Computed values

MN15-L run on Al4Ga3As2Sb5 (P1, triclinic), neutral antisite Sb on the As sublattice (Sb_As) (site 2 of 2), 28-atom cell finished: calculated largest spacing between adjacent energy levels near the Fermi level = 1.170 eV, calculated electronic gap between occupied and empty levels = 1.170 eV
DFT (PBEsol) run on W2AgYO8 (C2/m, monoclinic) finished: calculated largest spacing between adjacent energy levels near the Fermi level = 2.917 eV, calculated electronic gap between occupied and empty levels = 2.917 eV
GAM run on Sn2Pb5Se7 (C2/m, monoclinic), N substitutional on Se (N_Se) (site 4 of 4), 1 in 14 (remark: doubtful: the cells may differ in a second way, such as a distortion that only some of them made, so their differences needn't come from the stated change) finished: calculated largest spacing between adjacent energy levels near the Fermi level = 0.487 eV
r2SCAN meta-GGA run on ScY2N3 (Cmc2_1, orthorhombic), Cd substitutional on Sc (Cd_Sc), 16.7% Cd finished: calculated largest spacing between adjacent energy levels near the Fermi level = 1.373 eV, calculated electronic gap between occupied and empty levels = 0.000 eV
r2SCAN+D3(BJ)-ATM run on VMgO2 (C2/m, monoclinic), neutral vanadium vacancy (Vac_V), 32-atom cell (remark: doubtful: the moment doesn't fit the electron count, so bands are partly filled on this k-mesh) finished: calculated largest spacing between adjacent energy levels near the Fermi level = 1.111 eV, calculated electronic gap between occupied and empty levels = 0.000 eV
HSE06 hybrid DFT run on Al2FeLaO6 (R3, rhombohedral), neutral antisite Fe on the Al sublattice (Fe_Al) (site 2 of 2), 40-atom cell (remark: not the ground state) finished: calculated largest spacing between adjacent energy levels near the Fermi level = 3.346 eV, calculated electronic gap between occupied and empty levels = 3.346 eV, net spin magnetisation per cell = 25 μ_B, maximum local spin moment = 4.145 μ_B
PBE0 run on alpha-V2O5 (Pmmn), Mn substituting for V, 1 in 8 (remark: doubtful) finished: calculated largest spacing between adjacent energy levels near the Fermi level = 3.600 eV [measured: undoped V2O5 (orthorhombic alpha-V2O5, Pmmn): optical gap 2.47 eV (powder, UV-Vis absorption)]
sX-LDA run on tetragonal BaTiO3 (P4mm) finished: calculated largest spacing between adjacent energy levels near the Fermi level = 3.359 eV, calculated electronic gap between occupied and empty levels = 3.359 eV [measured: band gap 3.2 eV (tetragonal, approximate)]
DD-RSH-CAM run on In2GaAl3Sb6 (Pm) finished: calculated largest spacing between adjacent energy levels near the Fermi level = 1.013 eV, calculated electronic gap between occupied and empty levels = 1.013 eV
HSE06 hybrid DFT run on Sn2TiO4 (P42/mbc) finished: calculated largest spacing between adjacent energy levels near the Fermi level = 1.962 eV, calculated electronic gap between occupied and empty levels = 1.962 eV [measured: band gap 1.5 eV (powder, surface photovoltage spectroscopy)]
HSE12 run on Li2MnTeO6 (R3), P substituting for O (site 2 of 2), 8.33% P (remark: doubtful) finished: calculated largest spacing between adjacent energy levels near the Fermi level = 0.827 eV
HSE06 hybrid DFT run on orthorhombic ZnCu2SiSe4, Fe substitutional on Cu (Fe_Cu), 1 in 8 (remark: doubtful) finished: calculated largest spacing between adjacent energy levels near the Fermi level = 0.922 eV [measured: undoped ZnCu2SiSe4 (wurtz-stannite, Pmn21): band gap 2.15 eV (indirect, E perpendicular to c, extrapolated to 0 K)]
HSE06 hybrid DFT run on Hg2Zn4STe5 (Cm), neutral Hg-on-Zn antisite (site 4 of 4), 36-atom cell finished: calculated largest spacing between adjacent energy levels near the Fermi level = 1.024 eV, calculated electronic gap between occupied and empty levels = 1.024 eV
PBEsol+U run on tetragonal TiSrO3 finished: calculated largest spacing between adjacent energy levels near the Fermi level = 2.324 eV, calculated electronic gap between occupied and empty levels = 2.324 eV [measured: band gap 3.26 eV (perovskite, single crystal, 3 K, optical absorption)]
evGW0@r2SCAN run on CsRb3K2Bi2 (P3m1), neutral K antisite on the Rb site (next to 4 Bi, 1 Cs, 3 K and 3 Rb), 32-atom cell finished: calculated largest spacing between adjacent energy levels near the Fermi level = 0.332 eV, calculated electronic gap between occupied and empty levels = 0.332 eV
HSE06 hybrid DFT run on TlRuSr2O6 (C2/m, monoclinic) (remark: not the ground state) finished: calculated largest spacing between adjacent energy levels near the Fermi level = 1.381 eV, calculated electronic gap between occupied and empty levels = 1.381 eV, maximum local spin moment = 2.173 μ_B
HSE06 hybrid DFT run on K2H2AlOF5 (Cmcm, orthorhombic), Sn substitutional on Al (Sn_Al), 1 in 4 finished: calculated largest spacing between adjacent energy levels near the Fermi level = 4.032 eV, calculated electronic gap between occupied and empty levels = 1.525 eV, net spin magnetisation per cell = 1 μ_B
CAM-B3LYP run on In2Ga2P3As (P1) finished: calculated largest spacing between adjacent energy levels near the Fermi level = 3.732 eV, calculated electronic gap between occupied and empty levels = 3.732 eV
r2SCAN+rVV10 run on ordered ZnS0.375Te0.625 (Pm, monoclinic) finished: calculated largest spacing between adjacent energy levels near the Fermi level = 0.974 eV, calculated electronic gap between occupied and empty levels = 0.974 eV
DFT (PBEsol) run on Mo2WSe2Te4 (P-6m2, hexagonal), neutral interstitial H (H_i), 36-atom cell finished: calculated largest spacing between adjacent energy levels near the Fermi level = 0.456 eV, calculated electronic gap between occupied and empty levels = 0.000 eV
HSE06 hybrid DFT run on InYSe2 (R3m, rhombohedral), neutral antisite In on the Se sublattice (In_Se) (3-fold site), 28-atom cell (remark: doubtful: a label or description may not fit the structure that was computed) finished: calculated largest spacing between adjacent energy levels near the Fermi level = 0.607 eV
HISS run on NaH2S2O4 (C2, monoclinic), Se substitutional on O (Se_O) (site 3 of 4), 6.25% Se (remark: doubtful: the cell isn't fully relaxed) finished: calculated largest spacing between adjacent energy levels near the Fermi level = 5.072 eV, calculated electronic gap between occupied and empty levels = 5.072 eV
GW (G0W0 from r2SCAN) run on CoNa3O2 (P4_2/mnm, tetragonal), Mg substitutional on Na (Mg_Na) (11-fold site), 1 in 24 (remark: doubtful) finished: calculated largest spacing between adjacent energy levels near the Fermi level = 1.013 eV, calculated electronic gap between occupied and empty levels = 1.013 eV
B1WC run on TlMgKSiTe4 (I222, orthorhombic), P substitutional on Te (P_Te), 1 in 16 finished: calculated largest spacing between adjacent energy levels near the Fermi level = 1.230 eV, calculated electronic gap between occupied and empty levels = 1.025 eV, net spin magnetisation per cell = 1 μ_B, maximum local spin moment = 0.309 μ_B